According to r²SCAN+rVV10, In2GaAlO6 in P-6m2 has a theoretical electronic band gap of 2.7 eV. At the DFT-PBE level, hcp Rh in P63/mmc (+1% uniaxial strain along [0001], other dimensions held) shows a mean nearest-neighbor separation of 2.716 Å, a shortest bond length from Rh to its first coordination sphere of 2.716 Å and a maximum first-shell Rh–neighbour separation r_max of 2.724 Å. According to PET-OMat-S (machine-learned potential), Ti5TaAl2C4 in P3m1 (+2.4% biaxial strain in the (0001) plane, other dimensions held) has a strain energy per atom of 18.13 meV/atom and a mean in-plane stress (negative in compression) of 9.027 GPa. According to DFT (LDA), NbWSe2Te2 in P-6m2 has a volume per atom of 22 Å3/atom. According to DFT-PBEsol, Al2NP in P3m1 (under biaxial strain of -1% in the (0001) plane) (remark: without LO-TO splitting) has an ω_max(Γ) of 643 1/cm. At the PET-OMAD-S (machine-learned potential) level, a two-dimensional crystal of BiTeI (remark: without LO-TO splitting) shows an ω_max(Γ) of 149 1/cm. At the PBE+D3(BJ) level, NbMo3S8 in Imm2 (under biaxial strain of +1% in the (001) plane) shows a volume per atom of 18 Å3/atom. According to DFT (LDA), zinc-blende CuCl in F-43m has a shear modulus (VRH average) of 11.58 GPa, a polycrystalline Young's modulus (Hill) of 33.05 GPa, an elastic stiffness coefficient c11 of 83.95 GPa, an elastic stiffness coefficient c12 of 70.92 GPa and an elastic stiffness coefficient c44 of 17.01 GPa. In the lab, it shows a shear modulus of 8.9 GPa, a Young's modulus of 24.8 GPa, a C11 of 45.5 GPa (cubic), a C12 of 36.3 GPa (sphalerite) and a C44 of 13.6 GPa (single crystal, 300 K). At the PET-MAD-S 1.6+D3(BJ) (machine-learned potential) level, BC2N in P2221 (at 4 GPa) shows a volume per atom of 6 Å3/atom. At the MACE-MPA-0+D3(BJ) (machine-learned potential) level, BiIn2GaO6 in R3 shows a shear modulus (VRH average) of 54.22 GPa, a polycrystalline Young's modulus (Hill) of 143.9 GPa, an elastic stiffness coefficient c11 of 246.8 GPa, an elastic stiffness coefficient c12 of 136.7 GPa, an elastic stiffness coefficient c13 of 87.43 GPa and an elastic stiffness coefficient c33 of 174.1 GPa. According to DFT-PBEsol, ordered Ge0.2Si0.8 in R3m (-2.25% [11-20] uniaxial strain, lateral dimensions fixed) has a strain energy per atom of 5.917 meV/atom and a uniaxial stress σ (positive in tension) of -4.156 GPa. At the MACE-MPA-0 (machine-learned potential) level, La2MnTiO6 in Fm-3m (remark: without LO-TO splitting) shows an ω_max(Γ) of 668 1/cm. According to DFT (LDA), Cu4AuAgSn4 in Pm has a density of states N(E) averaged over approximately E_F ± 0.2 eV of 0.349 states/eV per atom. According to DFT-PBEsol, Li3Mg3Ag2 in Amm2 (under biaxial strain of +1% in the (001) plane) has a maximum first-shell Mg–neighbour separation r_max of 3.054 Å and a lattice strain perpendicular to the (001) planes of -0.698 %. According to PBE+U, Cs2Mn3CoF12 in R-3m has a volume per atom of 17 Å3/atom. According to DFT-PBEsol, PtCu in C2 (remark: doubtful) has a density of states N(E) averaged over approximately E_F ± 0.4 eV of 0.714 states/eV per atom. According to PET-OMat-S (machine-learned potential), BiInS3 in P21/m has a heat of formation of -0.4 eV atom⁻¹. According to MACE-MPA-0 (machine-learned potential), rock-salt CoH (remark: without LO-TO splitting) has an ω_max(Γ) of 669 1/cm. At the DFT-PBEsol level, ordered AlP0.75As0.25 in Amm2 (ε_[010] = +2.4%, uniaxial) shows a theoretical electronic band gap of 1.2 eV. According to MACE-MPA-0 (machine-learned potential), Sc2PbS4 in Pnma has a volume per atom of 22 Å3/atom. When Sc2PbS4 (Pnma) is measured, the volume is 21.40 Å³/atom (diffraction). According to DFT-PBEsol, PbTiO2Se in P4/mmm (lattice fixed to that of PbTiO2S) has a theoretical electronic band gap of 0.0 eV. At the DFT-PBEsol level, eulytite (Bi4Si3O12) (+1.6% [001] uniaxial strain, lateral dimensions fixed) shows a mean nearest-neighbor separation of 1.758 Å, a shortest bond length from Bi to its first coordination sphere of 2.186 Å and a maximum first-shell Bi–neighbour separation r_max of 2.199 Å. At the DFT-PBE level, Ag2GaAlTe4 in I-4 shows a hole effective mass m_h* harmonically averaged over directions of 0.161 m₀. According to GW (G0W0@PBEsol), InAl2Sb3 in I-4m2 has a theoretical direct band gap of 1.443 eV. At the DFT-PBEsol level, bcc Ag shows a volume per atom of 17 Å3/atom. When Ag (Fm-3m) is measured, the volume is 16.87 Å³/atom (diffraction). At the DFT-PBE level, NaLiNb2O6 in R3 (under biaxial strain of +1.6% in the (0001) plane) shows a volume per atom of 13 Å3/atom. At the PET-OMat-S (machine-learned potential) level, orthorhombic BaI2 (ε_[100] = +1.5%, uniaxial) shows a volume per atom of 45 Å3/atom. As measured, unstrained BaI2 (Pnma) has a volume of 42.18 Å³/atom (diffraction). At the PET-OMAD-S (machine-learned potential) level, Al4Sb3As in P-43m shows a shear modulus (VRH average) of 30.57 GPa, a polycrystalline Young's modulus (Hill) of 77.27 GPa, an elastic stiffness coefficient c11 of 82.45 GPa, an elastic stiffness coefficient c12 of 40.58 GPa and an elastic stiffness coefficient c44 of 39.40 GPa. At the SevenNet-0+D3(BJ) (machine-learned potential) level, Cs3Rb3O2Br2 in Fmmm shows a volume per atom of 36 Å3/atom. At the DFT-r2SCAN level, hexagonal LuSi2 (under biaxial strain of +1% in the (0001) plane) shows a theoretical electronic band gap of 0.0 eV. According to r²SCAN+D3(BJ), CuSnO2 in P4mm (remark: doubtful: it relaxed to a cell whose proportions differ from the given one's by over 8%) has a density of states N(E) averaged over approximately E_F ± 0.2 eV of 0.240 states/eV per atom and a ⟨v_F⟩ of 5.086 10⁵ m/s. At the DFT-PBEsol level, LaLuSc2O6 in I-42m (remark: doubtful) shows a hole effective mass m_h* harmonically averaged over directions of 1.019 m₀.